r2SCAN, harmonic gives AcRhH$_{3}$ (actinium rhodium hydride) [Pm$\bar{3}$m, cubic] a r2SCAN-calculated lowest optical vibrational frequency at Γ (minus sign for imaginary modes) of 86 cm⁻¹, a r2SCAN maximum zone-center phonon frequency without the nonanalytic correction of 934 cm⁻¹, a r2SCAN minimum phonon frequency ω$_{min}$ over cell-doubling modes (< 0 if imaginary) of -362 cm⁻¹, a r2SCAN most negative phonon frequency (0 if no imaginary modes) of -362 cm⁻¹ and a phonon cutoff frequency from r2SCAN of 935 cm⁻¹. r2SCAN, harmonic gives intermetallic Zr$_{2}$Cu [I4/mmm, tetragonal] a r2SCAN-calculated lowest optical vibrational frequency at Γ (minus sign for imaginary modes) of 126 cm⁻¹, a r2SCAN maximum zone-center phonon frequency without the nonanalytic correction of 214 cm⁻¹, a r2SCAN minimum phonon frequency ω$_{min}$ over cell-doubling modes (< 0 if imaginary) of 21 cm⁻¹, a r2SCAN most negative phonon frequency (0 if no imaginary modes) of 0 cm⁻¹, a phonon cutoff frequency from r2SCAN of 214 cm⁻¹ and an average phonon frequency ⟨ω⟩ calculated with r2SCAN of 135 cm⁻¹. r2SCAN, harmonic predicts that PdAg$_{15}$H$_{2}$ (palladium silver hydride) [I4/mmm, tetragonal] (element: H) has a r2SCAN-calculated lowest optical vibrational frequency at Γ (minus sign for imaginary modes) of 66 cm⁻¹, a r2SCAN maximum zone-center phonon frequency without the nonanalytic correction of 1420 cm⁻¹, a r2SCAN minimum phonon frequency ω$_{min}$ over cell-doubling modes (< 0 if imaginary) of 35 cm⁻¹, a r2SCAN most negative phonon frequency (0 if no imaginary modes) of 0 cm⁻¹, a phonon cutoff frequency from r2SCAN of 1424 cm⁻¹ and an average phonon frequency ⟨ω⟩ calculated with r2SCAN of 171 cm⁻¹. r2SCAN, harmonic gives anticotunnite Mg$_{2}$Ge (element: Ge) a r2SCAN-calculated lowest optical vibrational frequency at Γ (minus sign for imaginary modes) of 50 cm⁻¹, a r2SCAN maximum zone-center phonon frequency without the nonanalytic correction of 303 cm⁻¹, a r2SCAN minimum phonon frequency ω$_{min}$ over cell-doubling modes (< 0 if imaginary) of 35 cm⁻¹, a r2SCAN most negative phonon frequency (0 if no imaginary modes) of 0 cm⁻¹, a phonon cutoff frequency from r2SCAN of 303 cm⁻¹ and an average phonon frequency ⟨ω⟩ calculated with r2SCAN of 178 cm⁻¹. r2SCAN+rVV10, harmonic gives TlICl [I4/mmm] a r2SCAN-calculated lowest optical vibrational frequency at Γ (minus sign for imaginary modes) of 24 cm⁻¹, a r2SCAN maximum zone-center phonon frequency without the nonanalytic correction of 188 cm⁻¹, a r2SCAN minimum phonon frequency ω$_{min}$ over cell-doubling modes (< 0 if imaginary) of 5 cm⁻¹, a r2SCAN most negative phonon frequency (0 if no imaginary modes) of 0 cm⁻¹, a phonon cutoff frequency from r2SCAN of 204 cm⁻¹ and an average phonon frequency ⟨ω⟩ calculated with r2SCAN of 78 cm⁻¹. r2SCAN+rVV10, harmonic predicts that Cs$_{2}$Na$_{2}$BaSb$_{2}$ (cesium sodium barium antimonide) [R$\bar{3}$m, rhombohedral] (element: Ba) has a r2SCAN-calculated lowest optical vibrational frequency at Γ (minus sign for imaginary modes) of 48 cm⁻¹, a r2SCAN maximum zone-center phonon frequency without the nonanalytic correction of 172 cm⁻¹, a r2SCAN minimum phonon frequency ω$_{min}$ over cell-doubling modes (< 0 if imaginary) of 23 cm⁻¹, a r2SCAN most negative phonon frequency (0 if no imaginary modes) of 0 cm⁻¹, a phonon cutoff frequency from r2SCAN of 183 cm⁻¹ and an average phonon frequency ⟨ω⟩ calculated with r2SCAN of 88 cm⁻¹. r2SCAN+rVV10, harmonic predicts that CsBaI$_{3}$ (cesium barium iodide) [P4/nmm, tetragonal] has a r2SCAN-calculated lowest optical vibrational frequency at Γ (minus sign for imaginary modes) of 25 cm⁻¹, a r2SCAN maximum zone-center phonon frequency without the nonanalytic correction of 103 cm⁻¹, a r2SCAN minimum phonon frequency ω$_{min}$ over cell-doubling modes (< 0 if imaginary) of 12 cm⁻¹, a r2SCAN most negative phonon frequency (0 if no imaginary modes) of 0 cm⁻¹, a phonon cutoff frequency from r2SCAN of 112 cm⁻¹ and an average phonon frequency ⟨ω⟩ calculated with r2SCAN of 63 cm⁻¹. r2SCAN, harmonic predicts that Li$_{2}$O$_{2}$ (lithium oxide) [P$\bar{6}$2m, hexagonal] has a r2SCAN-calculated lowest optical vibrational frequency at Γ (minus sign for imaginary modes) of 107 cm⁻¹, a r2SCAN maximum zone-center phonon frequency without the nonanalytic correction of 895 cm⁻¹, a r2SCAN minimum phonon frequency ω$_{min}$ over cell-doubling modes (< 0 if imaginary) of 87 cm⁻¹, a r2SCAN most negative phonon frequency (0 if no imaginary modes) of 0 cm⁻¹, a phonon cutoff frequency from r2SCAN of 895 cm⁻¹ and an average phonon frequency ⟨ω⟩ calculated with r2SCAN of 400 cm⁻¹. In experiments on Li2O2 (P63/mmc), the highest zone-centre phonon is 790 cm⁻¹ (powder, Raman). r2SCAN+rVV10, harmonic gives Pd3W4S14 [P312] a r2SCAN-calculated lowest optical vibrational frequency at Γ (minus sign for imaginary modes) of 3 cm⁻¹, a r2SCAN maximum zone-center phonon frequency without the nonanalytic correction of 446 cm⁻¹, a r2SCAN minimum phonon frequency ω$_{min}$ over cell-doubling modes (< 0 if imaginary) of 2 cm⁻¹, a r2SCAN most negative phonon frequency (0 if no imaginary modes) of 0 cm⁻¹, a phonon cutoff frequency from r2SCAN of 446 cm⁻¹ and an average phonon frequency ⟨ω⟩ calculated with r2SCAN of 266 cm⁻¹. r2SCAN, harmonic gives LiCuSe (lithium copper selenide) [P4/nmm, tetragonal] (element: Cu) a r2SCAN-calculated lowest optical vibrational frequency at Γ (minus sign for imaginary modes) of 69 cm⁻¹, a r2SCAN maximum zone-center phonon frequency without the nonanalytic correction of 299 cm⁻¹, a r2SCAN minimum phonon frequency ω$_{min}$ over cell-doubling modes (< 0 if imaginary) of 36 cm⁻¹, a r2SCAN most negative phonon frequency (0 if no imaginary modes) of 0 cm⁻¹, a phonon cutoff frequency from r2SCAN of 359 cm⁻¹ and an average phonon frequency ⟨ω⟩ calculated with r2SCAN of 160 cm⁻¹. r2SCAN, harmonic predicts that CsCdP (cesium cadmium phosphide) [P$\bar{6}$m2, hexagonal] has a r2SCAN-calculated lowest optical vibrational frequency at Γ (minus sign for imaginary modes) of 60 cm⁻¹, a r2SCAN maximum zone-center phonon frequency without the nonanalytic correction of 263 cm⁻¹, a r2SCAN minimum phonon frequency ω$_{min}$ over cell-doubling modes (< 0 if imaginary) of 41 cm⁻¹, a r2SCAN most negative phonon frequency (0 if no imaginary modes) of 0 cm⁻¹, a maximum phonon frequency (r2SCAN) of 316 cm⁻¹ and an average phonon frequency ⟨ω⟩ calculated with r2SCAN of 122 cm⁻¹. r2SCAN, harmonic predicts that intermetallic ScCuSn [P6$_{3}$mc, hexagonal] (element: Sn) has a r2SCAN-calculated lowest optical vibrational frequency at Γ (minus sign for imaginary modes) of 100 cm⁻¹, a r2SCAN maximum zone-center phonon frequency without the nonanalytic correction of 252 cm⁻¹, a r2SCAN minimum phonon frequency ω$_{min}$ over cell-doubling modes (< 0 if imaginary) of 70 cm⁻¹, a r2SCAN most negative phonon frequency (0 if no imaginary modes) of 0 cm⁻¹, a phonon cutoff frequency from r2SCAN of 252 cm⁻¹ and an average phonon frequency ⟨ω⟩ calculated with r2SCAN of 160 cm⁻¹.